As measured, BaF2 (Fm-3m) at ambient pressure has a volume of 19.86 Å³/atom (diffraction).
Q: What does r2SCAN meta-GGA give for hexagonal BaF₂ (at 8 GPa)?
A: The volume is 15.2 Å³/atom.

Q: What does GGA-PBEsol give for Cu₂InSm₂ (space group Cmmm)?
A: The volume is 22.2 Å³/atom.